Calculated properties

CuSn4 in Ccce
functional: N12
average volume per atom: 23 A^3/atom

L12 ZnPt3, keeping the MnPt3 lattice
functional: MACE-MPA-0 (machine-learned potential)
lowest zone-centre optic mode frequency (negative when imaginary): 90.92 cm⁻¹

NbPt3 in I4/mmm
functional: PET-OMat-S (machine-learned potential)
Hill shear modulus: 98.41 GPa
Hill-averaged Young's modulus: 260.5 GPa
elastic tensor component C11: 330.3 GPa
elastic tensor component C12: 201.0 GPa
elastic tensor component C13: 203.0 GPa
elastic tensor component C33: 341.0 GPa

CuAsS in Pmn21, keeping the NiAsS lattice
functional: DFT (r2SCAN)
mean nearest-neighbour distance: 2.236 Å
average nearest-neighbor distance at the 6-coordinate Cu site: 2.375 Å

BeSO4 in I-4, external pressure of 3 GPa
functional: DFT (PBEsol)
volumetric strain: -8.355 %

Nb5TaSn2 in P-4m2
functional: TM
remark: doubtful: it includes the strain energy of another functional's geometry
E_form: -0.3 eV per atom

VRhZn in P4/nmm, -3% (001) biaxial strain, out-of-plane dimension fixed
functional: optB88-vdW
elastic strain energy: 33.56 meV/atom
average in-plane stress (σxx + σyy)/2 (tensile > 0): -13.93 GPa

GaAlPSb in P-4m2, external pressure of 4.5 GPa
functional: hybrid DFT (HSE06)
computed Eg: 1.0 eV

Li2MgSnTe4 in P2/m
functional: DFT (PBEsol)
remark: without LO-TO splitting
highest Γ-point phonon frequency: 253 cm⁻¹

hexagonal Na3P in P63/mmc
functional: PET-OMAD-S (machine-learned potential)
bulk modulus K: 25 GPa
expt.: bulk modulus 26.5 GPa (hexagonal Na3As-type, powder, 300 K, XRD pressure-volume data)

IrCuAl6 in P4/mmm
functional: PBEsol+SOC
mean density of states in a window of roughly ±0.2 eV centred on EF: 0.372 states/eV per atom

BaMg2In2 in I4/mmm, keeping the BaMg2Au2 lattice
functional: hybrid DFT (HSE06)
remark: without LO-TO splitting
highest Γ-point phonon frequency: 262 cm⁻¹

Na2SnMg2Te4 in C2/m
functional: DFT (r2SCAN)
electron effective mass: 0.52 m_0

PdAlO2 in P63/mmc, keeping the PdGaO2 lattice
functional: PBEsol+DMFT
largest long-lived d-shell local moment in the paramagnetic state: 0.095 μ_B
largest instantaneous d-electron local moment: 0.886 μ_B
quasiparticle mass enhancement factor m*/mb: 1.322

LaMgNi2Ga2 in P-3m1
functional: DFT (PBEsol)
bulk modulus K: 92 GPa

Pb3TeSe8 in R-3m
functional: r2SCAN+rVV10
remark: without LO-TO splitting
highest Γ-point phonon frequency: 196 cm⁻¹